{"formula": "N2O3", "sg": "#19", "xc": "r2SCAN and r2SCAN+rVV10", "low-frequency dielectric constant": 5.3}
{"formula": "Ti2Sn3O10", "sg": "#35", "xc": "r2SCAN meta-GGA", "low-frequency dielectric constant": 88.8}
{"formula": "RbLuO2", "sg": "#166", "xc": "r2SCAN meta-GGA", "low-frequency dielectric constant": 14.4}
{"formula": "CaCuSF", "sg": "#129", "xc": "r2SCAN meta-GGA", "low-frequency dielectric constant": 13.9}
{"formula": "CsMgCl3", "sg": "#194", "xc": "r2SCAN and r2SCAN+rVV10", "low-frequency dielectric constant": 6.3}
{"formula": "Na2SrP4O12", "sg": "#125", "xc": "r2SCAN meta-GGA", "low-frequency dielectric constant": 6.7}
{"formula": "Tl3ThF7", "sg": "#63", "xc": "r2SCAN meta-GGA", "low-frequency dielectric constant": 23.7}
{"formula": "fergusonite-type NdTaO4", "xc": "r2SCAN meta-GGA", "low-frequency dielectric constant": 20.0, "lab value": "static permittivity 18.7 (M-type fergusonite, I2/a, ceramic, 300 K, infrared reflectivity fit)"}
{"formula": "SrLa2S2F4", "sg": "#139", "xc": "r2SCAN meta-GGA", "low-frequency dielectric constant": 13.7}
{"formula": "CaSn2N2", "sg": "#166", "xc": "r2SCAN and r2SCAN+rVV10", "low-frequency dielectric constant": 16.5}
{"formula": "Ca2LaRuO6", "sg": "Pc", "xc": "r2SCAN and HSE06", "low-frequency dielectric constant": 21.2}
{"formula": "YMgInS4", "sg": "Imma", "xc": "r2SCAN meta-GGA", "low-frequency dielectric constant": 12.5}
{"formula": "Ca2HfZrO6", "sg": "#14", "xc": "r2SCAN meta-GGA", "low-frequency dielectric constant": 32.8}
{"formula": "Rb3(B12H12)I", "sg": "R-3m", "xc": "r2SCAN meta-GGA", "low-frequency dielectric constant": 6.9}
{"formula": "Na3As-type Na3P", "xc": "r2SCAN meta-GGA", "low-frequency dielectric constant": 12.3}
{"formula": "Na3Ca3AlP4", "sg": "P63mc", "xc": "r2SCAN meta-GGA", "low-frequency dielectric constant": 13.7}